| compound | space group | case | theory | remark | result | lab value |
|---|---|---|---|---|---|---|
| yttrium orthoniobate | Pmn2_1 | - | LAK | - | calculated E_g^dir 3.244 eV | YNbO4 (C2/c): band gap = 4.4 eV (transmittance) |
| Ga2In2SiO8 | C2/m | - | MACE-MPA-0 (machine-learned potential) | - | V/N 12 Å3/atom | - |
| zinc-blende ZnS | F-43m | -3.6% equibiaxial strain in (001) | DFT-r2SCAN | without LO-TO splitting | highest-frequency Γ mode without LO–TO splitting 295 cm-1 | unstrained ZnS (F-43m): highest zone-centre phonon = 277.5 cm⁻¹ (16 K, Raman scattering) |
| MgZn3S4 | P3m1 | -3.6% uniaxial strain along [0001], other dimensions held | HSE06@PBE | - | calculated E_g^dir 3.691 eV | Zn0.75Mg0.25S (alloy, P63mc): band gap = 3.95 eV (film, 300 K, optical transmission) |
| ZnB2CGe | Pmn2_1 | - | PET-OMat-S (machine-learned potential) | - | V/N 13 Å3/atom | - |
| TiNb2Hf2C5 | I4mm | - | PET-OMat-S (machine-learned potential) | - | Voigt–Reuss–Hill shear modulus 177.8 GPa; isotropic Young's modulus in the Voigt–Reuss–Hill (VRH) scheme 432.2 GPa; single-crystal elastic constant C11 486.8 GPa; single-crystal elastic constant C12 162.7 GPa; single-crystal elastic constant C13 110.7 GPa; single-crystal elastic constant C33 534.9 GPa | - |
| MgLi2SiGe2 | R3m | - | DFT-PBE | - | heat of formation -0.1 eV/atom | - |
| beta-caesium chloride | - | under an applied pressure of 3 GPa | DFT-PBE | - | calculated E_g^dir 5.290 eV | CsCl (Pm-3m) at ambient pressure: band gap = 8.3 eV |